Simulation summary

NaAlSi (P4/nmm) by r²SCAN (remark: doubtful) → Drude plasma energy (along c) 0.338 eV
IrPtAg2 (P4/mmm) by revTPSS → Drude plasma energy (along c) 4.381 eV, resistivity times mean free path, ρλ (mean over directions) 7.188 10⁻¹⁶ Ω m², resistivity times mean free path, ρλ (in the basal plane) 5.701 10⁻¹⁶ Ω m², resistivity times mean free path, ρλ (along c) 15.03 10⁻¹⁶ Ω m²
Ti2In (I4/mmm) by r²SCAN (remark: doubtful) → Drude plasma energy (along c) 3.312 eV
TiMoN2 (P-6m2) by r²SCAN (remark: doubtful) → Drude plasma energy (along c) 1.343 eV
HfRhCoAl (P4mm), cell parameters taken from TiRhCoAl by PBEsol (remark: doubtful) → Drude plasma energy (along c) 3.390 eV
W, biaxial ε∥ = -2%, (001) plane by PBE → Drude plasma energy (along c) 7.967 eV, resistivity times mean free path, ρλ (mean over directions) 7.494 10⁻¹⁶ Ω m², resistivity times mean free path, ρλ (in the basal plane) 7.479 10⁻¹⁶ Ω m², resistivity times mean free path, ρλ (along c) 7.525 10⁻¹⁶ Ω m²; vs experiment: W (Im-3m): product of resistivity and mean free path = 10.1 10⁻¹⁶ Ω m² (film, by Fuchs' model, Fuchs-Sondheimer fit of resistivity against thickness); unstrained W (Im-3m): plasma energy = 6.4 eV
Ta2CuAl (P4/mmm) by PBEsol (remark: doubtful) → Drude plasma energy (along c) 3.199 eV, resistivity times mean free path, ρλ (along c) 22.55 10⁻¹⁶ Ω m²
TaCo2Al (P4/mmm), cell parameters taken from TaRu2Al by PBEsol → Drude plasma energy (along c) 3.392 eV, resistivity times mean free path, ρλ (mean over directions) 18.60 10⁻¹⁶ Ω m², resistivity times mean free path, ρλ (in the basal plane) 17.03 10⁻¹⁶ Ω m², resistivity times mean free path, ρλ (along c) 22.82 10⁻¹⁶ Ω m²